titanium diselenide (TiSe<sub>2</sub>), sheet by PET-OMat-S (machine-learned potential) (remark: doubtful: it includes the strain energy of another functional's geometry) => enthalpy of formation -1.11 eV/atom
Sn<sub>2</sub>SiGeC<sub>4</sub> (P3m1), superlattice period 3 + 3 by DFT-PBEsol => electron effective mass 0.38 m_e
Bi<sub>2</sub>ScFeO<sub>6</sub> (R3), superlattice period 2 + 2 by DFT-PBE => enthalpy of formation -1.74 eV/atom
molybdenum diselenide (MoSe<sub>2</sub>), sheet, bilayer, one layer rotated by 180°, Se directly above Mo by HSE06@PBE => theoretical direct gap E<sub>g</sub>,dir 2.115 eV
AgAlSeS (P-4), superlattice period 2 + 2 by DFT-PBEsol => density 4.577 g/cm3, average nearest-neighbor distance 2.375 Å, lattice parameter a 5.764 Å, cell parameter along the c axis 10.74 Å, average distance between S and its 4 nearest neighbours 2.397 Å, average distance between Se and its 4 nearest neighbours 2.498 Å
MoTe2, sheet, two layers, turned 180°, Te over Mo by DFT-HSE06 => CBM depth below vacuum 3.71 eV
tantalum(IV) sulfide (TaS<sub>2</sub>), sheet, bilayer, one layer rotated by 180°, S directly above Ta by LDA (VWN) => near-Fermi-level density of states (DOS, window half-width ≈ 0.2 eV) 0.754 states/eV per atom
GeSb<sub>2</sub>Se<sub>4</sub>, sheet by rSCAN (remark: doubtful) => CBM depth below vacuum 5.58 eV
ordered MnAs<sub>0.5</sub>P<sub>0.5</sub> (Pmc2<sub>1</sub>), superlattice period 1 + 1 by PET-OMat-S (machine-learned potential) => enthalpy of formation -0.44 eV/atom
Bi<sub>2</sub>FeRuO<sub>6</sub> (R3), superlattice period 1 + 1 by PBE+U => electron spin polarization in an energy window around E<sub>F</sub> -56.29 %, largest atomic spin magnetic moment 4.084 μB
AlGaAsSb (Pm), superlattice period 2 + 2 by DFT (LDA) => average distance between Al and its 4 nearest neighbours 2.551 Å, average distance between Ga and its 4 nearest neighbours 2.536 Å
ZrTaGe2Si2 (C2, #5), (1,1) superlattice by DFT-PBE => average distance between Zr and its 14 nearest neighbours 2.978 Å, average distance between Ta and its 14 nearest neighbours 2.979 Å
Co2Ni2Si3Ge (Pm) by DFT-PBE => density 6.596 g/cm3, average nearest-neighbor distance 2.288 Å, lattice parameter a 5.256 Å, b 3.213 Å, cell parameter along the c axis 5.846 Å, lattice angle β of the conventional cell 90.06 degrees
MgCdSi2P4 (I-4) by MACE-MPA-0 (machine-learned potential) => C44 41.57 GPa, maximum zone-centre vibrational frequency of the computational cell 414.9 cm⁻¹, Voigt-Reuss-Hill Poisson ratio ν<sub>VRH</sub> 0.331, speed of sound (longitudinal, polycrystalline) 6.322 km/s, transverse elastic wave velocity in the polycrystal 3.179 km/s, Debye temperature from elastic constants 381.4 K
LaScTaNbO<sub>8</sub> (P1), superlattice period 2 + 2 by SevenNet-l3i5 (machine-learned potential) => enthalpy of formation -3.07 eV/atom
Co2Ni2SiGe3 (Pm), 1 + 1 superlattice by DFT-r2SCAN => cell volume per atom 12.7 Å³/atom
ZnCdC<sub>2</sub>O<sub>6</sub> (R-3), superlattice period 1 + 1 by PW91 => electron effective mass 0.75 m_e
ordered Ga<sub>0.5</sub>Al<sub>0.5</sub>P (P-4m2) by DFT-PBEsol => lattice parameter a 3.858 Å, cell parameter along the c axis 5.452 Å, density 3.246 g/cm3, average nearest-neighbor distance 2.361 Å, average distance between P and its 4 nearest neighbours 2.362 Å
paraelectric antimony sulfide iodide (Pnma) by PBEsol+D3(BJ) => theoretical electronic band gap 1.55 eV [experimental value: optical gap = 1.95 eV (paraelectric, 300 K, optical absorption edge)]
Sn<sub>4</sub>S<sub>2</sub>SeTe (Pm) by DFT-PBEsol => enthalpy of formation -0.40 eV/atom
AuAgInSn (Pmm2), superlattice period 1 + 1 by MACE-MPA-0 (machine-learned potential) (remark: doubtful: it relaxed to a cell whose proportions differ from the given one's by over 8%) => enthalpy of formation -0.09 eV/atom
Ta<sub>2</sub>PSbS<sub>2</sub> (Cm) by DFT-PBE (remark: doubtful: the average over energy may be far from the value at the Fermi level itself, and can even change the other way) => near-Fermi-level density of states (DOS, window half-width ≈ 0.4 eV) 0.361 states/eV per atom
SnSb<sub>2</sub>Se<sub>2</sub>Te<sub>2</sub>, sheet, bilayer, one layer rotated by 180°, Te directly above Se by HSE06@PBE (remark: doubtful) => CBM depth below vacuum 4.67 eV
ZrCrCN (P3m1) by MACE-MPA-0 (machine-learned potential) => enthalpy of formation -0.41 eV/atom
CuRh (P-3m1), 3 + 3 superlattice by DFT-PBEsol => density 10.95 g/cm3, average nearest-neighbor distance 2.560 Å, lattice parameter a 2.638 Å, cell parameter along the c axis 12.56 Å, average distance between Rh and its 12 nearest neighbours 2.640 Å, average distance between Cu and its 12 nearest neighbours 2.588 Å
KLaRu<sub>2</sub>O<sub>6</sub> (P4/mmm) by DFT-PBEsol => near-Fermi-level density of states (DOS, window half-width ≈ 0.4 eV) 0.639 states/eV per atom, electron spin polarization in an energy window around E<sub>F</sub> 2.95 %
hexagonal sodium bismuthide (P6<sub>3</sub>/mmc) by HSE06+D3(BJ) => theoretical electronic band gap 0.24 eV [experimental value: Na3Bi (6-layer polytype, P63/mmc): band gap = 0.07 eV (film, 4 layers, 4.5 K, scanning tunnelling spectroscopy)]
Y<sub>3</sub>Si<sub>2</sub>F (P-4m2) by DFT-PBE => enthalpy of formation -1.20 eV/atom
Ta<sub>2</sub>SnSiC<sub>4</sub> (P3m1), superlattice period 3 + 3 by DFT-PBEsol => cell volume per atom 13.6 Å³/atom
ScSbSe2Te, sheet, two layers, parallel, Te over Sb by PET-MAD-S 1.6+D3(BJ) (machine-learned potential) => binding energy per unit area between the two layers 0.409 J m⁻²
HfSTe, sheet, bilayer, parallel stacking, Te over S by PBE+D3(BJ) => near-Fermi-level density of states (DOS, window half-width ≈ 0.2 eV) 0.223 states/eV per atom, binding energy per unit area between the two layers 0.278 J m⁻²
W3Mo (P2/m) by revPBE => theoretical electronic band gap 0.00 eV